Within MS2, CrNi (P4/mmm) is found to have a volume of 11 A^3/atom.

AlNbO4 (Cmmm) was studied in DFT-LDA, where its calculated E_gap equals 1.5 eV.

FePt4 (I4/m) was studied in MACE-MPA-0 (machine-learned potential), where its elastic stiffness c44 equals 116.3 GPa, its Hill-averaged Poisson ratio equals 0.342, its longitudinal wave velocity of the polycrystalline aggregate equals 4.388 km s⁻¹, its polycrystalline shear wave velocity equals 2.148 km s⁻¹ and its θD from the mean sound velocity equals 290.9 K.

stannite Cu2HgSiTe4 (I-42m) was studied in DFT (r2SCAN), where its volume equals 28 A^3/atom.

Within MACE-MPA-0 (machine-learned potential), W8Al3B (P422) is found to have an E_form of 0.0 eV atom⁻¹.

Within DFT (r2SCAN), La2Ru2GeSi (P4mm) (4 GPa) is found to have a volume of 21 A^3/atom.

Within hybrid DFT (HSE06), CuCd2GaTe4 (I-42m) (remark: doubtful: it includes the strain energy of another functional's geometry) is found to have an E_form of -0.5 eV atom⁻¹.

beta-BeO (uniaxially strained by +1% along [001]) was studied in DFT (r2SCAN), where its calculated smallest valence-to-conduction band gap at the same k-point equals 8.026 eV. In the lab, unstrained BeO (wurtzite, P63mc) shows a band gap of 10.59 eV.

Within DFT (r2SCAN), Sn2GeSi2 (R-3m) is found to have an E_form of 0.2 eV atom⁻¹.

Within PBEsol+U, CuNO3 (R-3c) is found to have a static εr of 12.

Within DFT-LDA, Sn3CSi (R3m) is found to have an electronic density of states near the Fermi level (within about 0.2 eV) of 0.229 states/eV per atom.

SrCdSi (P63/mmc) was studied in PET-OMat-S (machine-learned potential), where its isotropic shear modulus μ (Hill approximation) equals 28.10 GPa, its Hill-averaged Young's modulus equals 68.48 GPa, its elastic stiffness c11 equals 105.0 GPa, its elastic stiffness c12 equals 22.46 GPa, its elastic stiffness c13 equals 26.36 GPa and its elastic stiffness c33 equals 40.27 GPa.

Within DFT (r2SCAN), NaLuS2 (R-3m) (under biaxial strain of +1.5% in the (0001) plane) is found to have a unit-cell edge length a of 3.944 angstrom, a c-axis length of 19.64 angstrom, a crystallographic density Dx of 4.937 g cm⁻³, a ⟨dNN⟩ of 2.756 angstrom, a minimum distance from S to its nearest neighbors of 2.705 angstrom and a longest center-to-vertex distance in the S coordination polyhedron of 2.909 angstrom. Experiment gives unstrained NaLuS2 (R-3m) a = 3.891, c = 19.85 Å (300 K, diffraction).

Within DFT (r2SCAN), MgSnP2 (I-42d) is found to have a maximum phonon frequency at Γ (simulation cell) of 364.6 cm^-1.

Within HSE12s, InGa5BN7 (R3m) is found to have a volume of 11 A^3/atom.

Within DFT (r2SCAN), Pb4SnS4Se (R-3m) (under biaxial strain of -2% in the (0001) plane) (remark: doubtful: the gap is so narrow that the bands may be crossed or inverted) is found to have a calculated smallest valence-to-conduction band gap at the same k-point of 0.287 eV.

TaW6 (R-3m) was studied in MACE-MPA-0 (machine-learned potential) (remark: without LO-TO splitting), where its highest Γ-point phonon frequency equals 193 cm^-1.

Cu2GeCl6 (R-3) (lattice parameters set to Cu2SnCl6 values) was studied in DFT-LDA (remark: without LO-TO splitting), where its highest Γ-point phonon frequency equals 281 cm^-1.

Within HISS+SOC, IrSb2 (Fm-3m) is found to have an electronic density of states near the Fermi level (within about 0.2 eV) of 0.380 states/eV per atom and a mean Fermi velocity ⟨vF⟩ of 7.907 10⁵ m/s.

InGa2PSb2 (P3m1) (lattice parameters set to InGa2PAs2 values) was studied in hybrid DFT (HSE06), where its electronic density of states near the Fermi level (within about 0.2 eV) equals 0.042 states/eV per atom.

HfVBr6 (P-31m) was studied in r2SCAN+D3(BJ), where its largest on-site spin moment equals 2.547 μB.

Within hybrid DFT (HSE06), LuAlSi (I41md) (remark: doubtful: it includes the strain energy of another functional's geometry) is found to have an E_form of -0.5 eV atom⁻¹.

Within HSEsol, Cd3SnSe4 (I-42m) (-2% uniaxial strain along [100]) is found to have a calculated E_gap of 1.5 eV.

RbCO3 (R-3c) (under biaxial strain of -1.2% in the (11-20) plane) was studied in PET-OMat-S (machine-learned potential), where its wavenumber of the lowest-lying optical phonon at the Brillouin zone centre (negative if imaginary) equals 38.30 cm^-1.

Al4PAsSb2 (R3m) was studied in r2SCAN+rVV10, where its calculated smallest valence-to-conduction band gap at the same k-point equals 0.929 eV.

CsSiS3 (P-1) (uniaxially strained by -0.75% along [100]) was studied in DFT (PBEsol), where its wavenumber of the lowest-lying optical phonon at the Brillouin zone centre (negative if imaginary) equals 51.40 cm^-1, its average high-frequency dielectric constant equals 4.776 and its n_avg (long-wavelength limit, mean over directions) equals 2.185.

Within PBEsol+U, La2Ni2Ga (Immm) is found to have an electronic density of states near the Fermi level (within about 0.2 eV) of 0.756 states/eV per atom.

NaLi3B2F10 (C2/m) (under biaxial strain of -0.5% in the (001) plane) was studied in hybrid DFT (HSE06) (remark: without LO-TO splitting), where its highest Γ-point phonon frequency equals 1116 cm^-1.

Within PET-OMAD-S (machine-learned potential), HfGaS (P4/nmm) (remark: without LO-TO splitting) is found to have a highest Γ-point phonon frequency of 300 cm^-1.

HfNb2Mn (Immm) was studied in MACE-MPA-0 (machine-learned potential), where its E_form equals -0.1 eV atom⁻¹.

YNiSi2 (R-3m) was studied in OFR2, where its calculated E_gap equals 0.0 eV.

Ru7Rh (Fmm2) was studied in DFT-LDA, where its volume equals 13 A^3/atom.